With HSE06@PBE, we obtain for SbAlSe3 (space group P3m1) a calculated widest gap in the density of states around EF of 1.333 eV and a calculated occupied-unoccupied gap of 1.333 eV.

Calculations on a neutral vacancy on the Mg sublattice (site 1 of 2) in Mg4GeSiO8 (space group P3m1, #156) (supercell of 28 atoms) with PBEsol yield a calculated widest gap in the density of states around EF of 3.763 eV and a calculated occupied-unoccupied gap of 0.000 eV.

With HSE06, we obtain for Ba3SrNb2O9 (space group P-3m1, #164) a calculated widest gap in the density of states around EF of 4.467 eV and a calculated occupied-unoccupied gap of 4.467 eV.

Calculations on AlBN2 (space group P-4m2, #115) with PBE yield a calculated widest gap in the density of states around EF of 3.074 eV and a calculated occupied-unoccupied gap of 3.074 eV.

Calculations on a neutral Zr-on-Hf antisite defect in HfZrO4 (space group P-4m2, #115) (supercell of 24 atoms) with SCAN yield a calculated widest gap in the density of states around EF of 4.709 eV and a calculated occupied-unoccupied gap of 4.709 eV.

With vdW-DF-cx, we obtain for RhF3 (space group R-3c, #167) a calculated widest gap in the density of states around EF of 0.889 eV and a calculated occupied-unoccupied gap of 0.889 eV.

Calculations on a neutral vacancy on the Se sublattice in 2H-WSe2 (space group P6_3/mmc, #194) (+0.8% biaxial strain in the (0001) plane, 24-atom supercell) with PBE yield a calculated widest gap in the density of states around EF of 0.464 eV and a calculated occupied-unoccupied gap of 0.464 eV. In experiments on undoped WSe2 (2H, P63/mmc), the band gap is 1.3 eV (time-resolved ARPES).

With WC, we obtain for In substituting for Mg in MgO (space group Fm-3m) (1 in 16) a calculated widest gap in the density of states around EF of 3.401 eV and a calculated occupied-unoccupied gap of 0.000 eV. Experimentally, undoped MgO (Fm-3m) has a band gap of 7.77 eV.

Calculations on Sb2SSeI2 (space group P2_1/m, #11) with PBE+D3 yield a calculated widest gap in the density of states around EF of 1.308 eV and a calculated occupied-unoccupied gap of 1.308 eV.

With LDA, we obtain for CdZn4SSe4 (space group Cm, #8) a calculated widest gap in the density of states around EF of 0.811 eV and a calculated occupied-unoccupied gap of 0.811 eV.

Calculations on Li5Cl3Br2 (space group R-3m, #166) with r²SCAN+rVV10 yield a calculated widest gap in the density of states around EF of 6.214 eV and a calculated occupied-unoccupied gap of 6.214 eV.

Calculations on SnGe2SeTe2 (space group Cm) with HSE06 yield a calculated widest gap in the density of states around EF of 0.623 eV and a calculated occupied-unoccupied gap of 0.623 eV.

With PBEsol, we obtain for a neutral Sc-on-Y antisite defect (site 2 of 2) in YScAlN3 (space group P1, #1) (supercell of 24 atoms) (remark: doubtful: it relaxed to a cell whose proportions differ from the given one's by over 8%) a calculated widest gap in the density of states around EF of 0.329 eV and a calculated occupied-unoccupied gap of 0.329 eV.

With HSE06, we obtain for Sr2TlAsI2 (space group P-6m2, #187) (at a (0001) biaxial strain of +0.75%, indices referred to the ordered structure's axes) a calculated widest gap in the density of states around EF of 0.764 eV and a calculated occupied-unoccupied gap of 0.764 eV.

Calculations on a sheet of InS with PBE+D3(BJ) yield a calculated widest gap in the density of states around EF of 1.964 eV and a calculated occupied-unoccupied gap of 1.964 eV.

With HSE06, we obtain for 8H-SiC a calculated widest gap in the density of states around EF of 2.690 eV and a calculated occupied-unoccupied gap of 2.690 eV. In the lab, it shows a band gap of 2.8 eV (8-layer polytype, optical).

With PBE, we obtain for Li6GeMoO8 (space group P2) a calculated widest gap in the density of states around EF of 2.283 eV and a calculated occupied-unoccupied gap of 2.283 eV.

Calculations on a neutral N-on-Ga antisite in GaAl2N3 (space group Cmc21) (24-atom cell) with HSE06@PBE (remark: doubtful) yield a calculated widest gap in the density of states around EF of 1.474 eV. As measured, GaAl2N3 (alloy, P63mc) has a band gap of 4.87 eV (film, optical transmittance and reflectance).

Calculations on neutral interstitial Si in SiO2 (space group I4/mcm, #140) (supercell of 24 atoms) with PBE0@PBE (remark: doubtful) yield a calculated widest gap in the density of states around EF of 3.986 eV. In the lab, undoped SiO2 (α-quartz, P3121) shows a band gap of 8.9 eV.

With LDA, we obtain for InGaAlAs3 (space group Cm, #8) a calculated widest gap in the density of states around EF of 0.539 eV and a calculated occupied-unoccupied gap of 0.539 eV.

With r2SCAN, we obtain for InAl2N3 (space group P3m1, #156) a calculated widest gap in the density of states around EF of 0.938 eV and a calculated occupied-unoccupied gap of 0.938 eV.

With r2SCAN, we obtain for C on the N site in Al3NO3 (space group R-3m, #166) (1/4 substitution) a calculated widest gap in the density of states around EF of 2.670 eV and a calculated occupied-unoccupied gap of 0.000 eV.

Calculations on S on the Cl site in LaCl3 (space group P-3, #147) (1/18 substitution) with WC yield a calculated widest gap in the density of states around EF of 2.443 eV and a calculated occupied-unoccupied gap of 0.564 eV. Experimentally, undoped LaCl3 (P63/m) has an optical gap of 6.53 eV (10 K, luminescence excitation spectrum).

With WC, we obtain for Bi on the Si site (site 1 of 2) in ZrSi5N8 (space group I-4, #82) (1/10 substitution) a calculated widest gap in the density of states around EF of 1.621 eV and a calculated occupied-unoccupied gap of 0.000 eV.

Calculations on Ca3PCl3 perovskite with PBE yield a calculated widest gap in the density of states around EF of 1.847 eV and a calculated occupied-unoccupied gap of 1.847 eV.

Calculations on Ta on the Nb site (3-fold site) in KLiNb2O6 (space group P1, #1) (1/6 substitution) with HSE06@PBE yield a calculated widest gap in the density of states around EF of 5.986 eV and a calculated occupied-unoccupied gap of 5.986 eV.

With PBEsol, we obtain for substitutional O in C (space group I4_1/amd, #141) (-1% biaxial strain in the (001) plane, 1/32 doping) a calculated widest gap in the density of states around EF of 1.401 eV and a calculated occupied-unoccupied gap of 0.968 eV. In experiments on undoped C (phase not stated), the band gap is 5.4 eV.

With HSE06@PBE, we obtain for a neutral vacancy on the Ge sublattice (site 2 of 2) in K3AuGe4 (space group Pmmn, #59) (supercell of 32 atoms) (remark: doubtful) a calculated widest gap in the density of states around EF of 0.707 eV.

Calculations on Sn2S3Se (space group P3m1, #156) with HSE06 yield a calculated widest gap in the density of states around EF of 1.569 eV and a calculated occupied-unoccupied gap of 1.569 eV.

Calculations on InGaAlN3 (space group Imm2, #44) with HSE06@PBE yield a calculated widest gap in the density of states around EF of 2.337 eV and a calculated occupied-unoccupied gap of 2.337 eV.

With r2SCAN, we obtain for Cd3Hg2Te5 (space group I-4m2, #119) a calculated widest gap in the density of states around EF of 0.397 eV and a calculated occupied-unoccupied gap of 0.397 eV.

With PBEsol, we obtain for Pb on the Ga site in InGaO3 (space group R-3, #148) (doped with 25% lead) a calculated widest gap in the density of states around EF of 0.590 eV and a calculated occupied-unoccupied gap of 0.000 eV. Measurements on undoped InGaO3 (β-Ga2O3 type, C2/m) find a band gap of 3.3 eV (approximate).